Calculated properties

According to PBE0, Ba2Tc3O8 (Cmmm) has a calculated bandgap energy of 2.79 eV.
At the HSE06 hybrid DFT level, ZrNSe (P21/m, no. 11) shows a calculated bandgap energy of 1.13 eV.
At the r²SCAN+rVV10 level, TlGeTe (R-3m) shows a calculated bandgap energy of 0.00 eV.
According to r²SCAN+U, MnV4O5 (manganese vanadium oxide) (Cmc21, no. 36) has a calculated bandgap energy of 1.80 eV.
According to r2SCAN meta-GGA, PdTi4N3 (palladium titanium nitride) (P63/mmc, no. 194) has a calculated bandgap energy of 0.00 eV.
According to r²SCAN+rVV10, β-V2O5 has a calculated bandgap energy of 1.80 eV. In experiments on V2O5 (Pmmn), the optical gap is 2.31 eV (powder, diffuse reflectance).
At the r²SCAN+rVV10 level, PdGa2Se4 (palladium gallium selenide) (Pnnm, no. 58) shows a calculated bandgap energy of 1.16 eV.
According to r2SCAN meta-GGA, TiVCrSb3 (P-6c2) has a calculated bandgap energy of 0.00 eV.
According to r2SCAN meta-GGA, Ti2Zn3Si (Pbam) has a calculated bandgap energy of 0.00 eV.
At the r2SCAN meta-GGA level, TiIn2Ge (titanium indium germanide) (I4/mmm, no. 139) shows a calculated bandgap energy of 0.00 eV.
According to r2SCAN meta-GGA, TiGa2Sn2 intermetallic (Immm, no. 71) has a calculated bandgap energy of 0.00 eV.
At the r²SCAN+rVV10 level, BePtSe3 (beryllium platinum selenide) (Pm, no. 6) shows a calculated bandgap energy of 0.55 eV.
According to r²SCAN+rVV10, AgNi2N4F5 (I4/mmm, no. 139) has a calculated bandgap energy of 2.48 eV.
According to DD-r²SCANH with spin-orbit coupling, Bi2O3 (bismuth oxide) (I-43d, no. 220) has a calculated bandgap energy of 4.61 eV. Measurements on Bi2O3 (phase not stated) find a band gap of 2.8 eV (300 K, direct).
According to r²SCAN+rVV10, Cu3SnO5 (copper tin oxide) (P1, no. 1) has a calculated bandgap energy of 0.08 eV.
According to r²SCANh, Hf3MoN6 (Ia-3) has a calculated bandgap energy of 1.45 eV.